CsSc8Al2N3Te2 [P4/mmm] by r2SCAN meta-GGA => volume per atom 21.4 A^3/atom
GaLi<sub>2</sub>Pd [F-43m] by r2SCAN meta-GGA => volume per atom 13.8 A^3/atom
Ga<sub>3</sub>GeNa [P4/mmm] by r2SCAN meta-GGA => volume per atom 20.3 A^3/atom
Ag<sub>2</sub>Eu<sub>3</sub> [R-3] by r2SCAN meta-GGA => volume per atom 31.3 A^3/atom [measured: Ag2Eu3 (P4/mbm): volume = 32.32 Å³/atom (diffraction)]
AgB<sub>4</sub>Mo<sub>4</sub>Sb [I-42m] by r2SCAN meta-GGA => volume per atom 12.9 A^3/atom
Al<sub>2</sub>Fe<sub>8</sub>Si [C2/m] by r2SCAN meta-GGA => volume per atom 12.0 A^3/atom
Hf<sub>2</sub>N<sub>10</sub>NaSr<sub>3</sub>Ta<sub>3</sub> [C2] by r2SCAN meta-GGA => volume per atom 13.9 A^3/atom
Cs<sub>2</sub>Pt<sub>3</sub> [R-3m] by r2SCAN meta-GGA => volume per atom 34.2 A^3/atom
ordered CdSe<sub>0.2</sub>S<sub>0.8</sub> [R3m] by r²SCAN+rVV10 => volume per atom 25.7 A^3/atom
HfNTi<sub>3</sub> [Pmn2<sub>1</sub>] by r2SCAN meta-GGA => volume per atom 15.6 A^3/atom
Ba<sub>2</sub>N<sub>2</sub>Nd [P-3m1] by r²SCAN+rVV10 => volume per atom 26.2 A^3/atom
MnO<sub>4</sub>Se [R-3] by r²SCAN+U+rVV10 => volume per atom 13.2 A^3/atom [measured: MnO4Se (Pnma): volume = 13.39 Å³/atom (diffraction)]
Al<sub>3</sub>CdN<sub>5</sub>Si [P2<sub>1</sub>] by HSE06 hybrid DFT => volume per atom 10.9 A^3/atom
half-Heusler MgPtSb [F-43m] by r2SCAN meta-GGA => volume per atom 20.8 A^3/atom
Ca<sub>4</sub>CuLi<sub>11</sub>N<sub>16</sub>P<sub>4</sub>Sr<sub>4</sub> [P1] by HSE06 hybrid DFT => volume per atom 12.2 A^3/atom
Sc2ZrGe3 [Pnma] by r2SCAN meta-GGA => volume per atom 18.9 A^3/atom
MnSiSr [P4/nmm] by r²SCAN+rVV10 => volume per atom 23.1 A^3/atom
C<sub>5</sub>NbZr<sub>4</sub> [I4/m] by r2SCAN meta-GGA => volume per atom 12.7 A^3/atom
HgTi11Ge11WO48 [Amm2] by r2SCAN meta-GGA => volume per atom 10.2 A^3/atom
As<sub>6</sub>O<sub>24</sub>SrTh<sub>4</sub> [P1] by r2SCAN meta-GGA => volume per atom 15.0 A^3/atom
filled skutterudite PrRu4As12 by r2SCAN meta-GGA => volume per atom 18.3 A^3/atom
monoclinic LaS<sub>2</sub> by r²SCAN+rVV10 => volume per atom 23.0 A^3/atom [measured: LaS2 (Pnma): volume = 22.93 Å³/atom (diffraction)]
Ni4Pt5 [C2/m] by r2SCAN meta-GGA => volume per atom 13.4 A^3/atom
Ga<sub>2</sub>S<sub>7</sub>TeY<sub>10</sub> [Pm] by GGA-PBEsol => volume per atom 22.1 A^3/atom
GaGeSe<sub>4</sub> [I-42m] by r²SCAN+rVV10 => volume per atom 26.0 A^3/atom
ordered Mg<sub>0.5</sub>Zn<sub>0.5</sub>Se [Pmc2<sub>1</sub>] by r2SCAN meta-GGA => volume per atom 24.5 A^3/atom
Bi<sub>30</sub>GeIn<sub>32</sub>Te [Pmm2] by r²SCAN+rVV10 => volume per atom 30.4 A^3/atom
Cu<sub>2</sub>O<sub>3</sub>Si [P222<sub>1</sub>] by r2SCAN meta-GGA => volume per atom 16.1 A^3/atom
Ga<sub>3</sub>Ge<sub>4</sub>Ir<sub>2</sub>Pt<sub>2</sub> [R-3m] by r2SCAN meta-GGA => volume per atom 16.9 A^3/atom
Al<sub>15</sub>BeCo<sub>16</sub> [Cmmm] by r2SCAN meta-GGA => volume per atom 11.2 A^3/atom
O<sub>4</sub>SeZn [I-4] by HSE06 hybrid DFT => volume per atom 17.7 A^3/atom
TiO(NO3)2 [C2/c] by r²SCAN+U+rVV10 => volume per atom 13.3 A^3/atom